First-principles data

PBEsol gives Cr3Sn [Pm-3n] a lowest optical-branch frequency at the BZ center (negative for an imaginary mode) of 93.15 cm-1. HSE06 predicts that Nb2Ru3Sn2 [R3m] (under +2.25% shear between [1-100] and [11-20]) has a calculated smallest direct gap of 1.319 eV, a total energy per atom referenced to zero strain of 1.888 meV per atom and a stress in shear of 2.370 GPa. r2SCAN gives In5Te6 [C2/m] an average volume per atom of 31.1 Å³/atom. r²SCAN-L predicts that Au5Ir3 [P4/mmm] (in the unit cell of Ir3Rh5) has an average DOS within approximately ±0.2 eV of the Fermi level of 1.095 states/eV per atom. PBEsol predicts that BeCdO4Si [I-4] (in the unit cell of BeCdGeO4) has a calculated energy band gap of 2.66 eV. rev-vdW-DF2 predicts that Bi2GeSb2Te7 [P-3m1] (remark: doubtful: the gap is so narrow that the bands may be inverted) has a directionally averaged hole effective mass (harmonic mean) of 0.054 mₑ. r2SCAN predicts that Ni4Pt [I4/mmm] (non-spin-polarized) has a calculated energy band gap of 0.00 eV. PET-OMAD-S+D3(BJ) (machine-learned potential) predicts that Na2Se4SiZn [I-4] (remark: doubtful: it relaxed to a cell whose proportions differ from the given one's by over 8%) has an E_f of -0.75 eV atom⁻¹. HSE03 predicts that Cd5S2SeTe2 [I4mm] (at 2 GPa) has a calculated energy band gap of 0.00 eV. PET-MAD-S 1.6 (machine-learned potential) predicts that CdTl4P4Se [R3m] has an average volume per atom of 27.9 Å³/atom. TASK predicts that Cr7Ni [Im-3m] (remark: doubtful) has a magnetization M of 0.51 μB/atom. r2SCAN predicts that Co2AlSn [I4/mmm] (remark: doubtful: it includes the strain energy of another functional's geometry) has an E_f of -0.15 eV atom⁻¹. GFN1-xTB (tight binding) predicts that silicon carbide [P-4m2] has an average volume per atom of 11.3 Å³/atom. Measurements on SiC (R3m) find a volume of 10.34 Å³/atom (diffraction). PET-MAD-S 1.6 (machine-learned potential) gives Al3O7V [R3m] a lowest optical-branch frequency at the BZ center (negative for an imaginary mode) of -54.65 cm-1. PBEsol predicts that Al9Nb4NiRu2 [P4mm] has an average DOS within approximately ±0.4 eV of the Fermi level of 0.681 states/eV per atom, a Hill shear modulus of 64.85 GPa, an isotropic Young's modulus in the Voigt–Reuss–Hill (VRH) scheme of 170.9 GPa, a stiffness matrix element C11 of 225.2 GPa, a stiffness matrix element C12 of 115.7 GPa and a stiffness matrix element C13 of 130.7 GPa. HSE06 gives Ga2Ge2S5 [P-3m1] a calculated energy band gap of 0.00 eV. rVV10 predicts that C8H22N2O20 [P-1] (at 3 GPa) has a maximum first-shell C–neighbour separation r_max of 1.293 Å and a volumetric strain of -12.45 %. WC predicts that Bi2PY3 [P-3m1] has an average DOS within approximately ±0.2 eV of the Fermi level of 0.210 states/eV per atom. HSE06 gives CS8Si3 [C2] an electron effective mass m* of 0.94 mₑ. r2SCAN predicts that Pt4RuTa [F-43m] has a D_calc of 18.23 g/cm³, an average nearest-neighbour interatomic distance of 2.722 Å, a unit-cell parameter a of 7.288 Å and a Pt-site bond length averaged over the 6 nearest neighbours of 2.577 Å. PBEsol+DMFT gives BaCo3Ni2 [P6/mmm] a calculated energy band gap of 0.00 eV. BKS (force field) gives alpha-quartz SiO2 [P3221] (+4.5% shear strain between [0001] and [11-20]) a total energy per atom referenced to zero strain of 4.034 meV per atom and a stress in shear of 2.260 GPa. PBEsol predicts that Ga4Al2P3As3 [Pm] (+2.4% uniaxial strain along [100]) has a calculated smallest direct gap of 1.061 eV. LDA predicts that copper(III) fluoride [C2/m] (remark: doubtful: a missing or small moment may come from starting with too little spin, or none) has a magnetization M of 0.00 μB/atom. SevenNet-l3i5 (machine-learned potential) gives B20 CrGe [P213] (-0.75% uniaxial strain along [111]) an average volume per atom of 13.6 Å³/atom. HSE06 gives CaMgHg2Zn3S7 [Cm] (at 1 GPa) a calculated smallest direct gap of 2.441 eV. r2SCAN gives Mn2GaAl [P4/mmm] (remark: doubtful) an E_f of -0.21 eV atom⁻¹. HSE06+D3 predicts that C5H13Cl3N2Zn [P21] has an average volume per atom of 10.8 Å³/atom. In experiments on C5H13Cl3N2Zn (P21), the volume is 11.21 Å³/atom (293 K, diffraction). PBEsol gives Co6TaTi [Pmm2] ((001)-plane biaxial strain: -1%) an average volume per atom of 11.4 Å³/atom. r²SCAN+D3(BJ) predicts that As2S2Se [R3m] ((0001)-plane biaxial strain: +0.5%) has a total energy per atom referenced to zero strain of 0.456 meV per atom and a mean in-plane normal stress in the tension-positive convention of 0.742 GPa. r2SCAN predicts that ZrN [P63/mmc] has a D_calc of 7.239 g/cm³, an average nearest-neighbour interatomic distance of 2.295 Å, a unit-cell parameter a of 3.186 Å, a cell parameter along the c axis of 5.492 Å and a Zr-site bond length averaged over the 6 nearest neighbours of 2.295 Å. When ZrN (cubic, Fm-3m) is measured, the density is 7.32 g/cm³ (293 K). GAM gives Ba2Cu2Cd2Te5 [C2/m] an average volume per atom of 35.6 Å³/atom.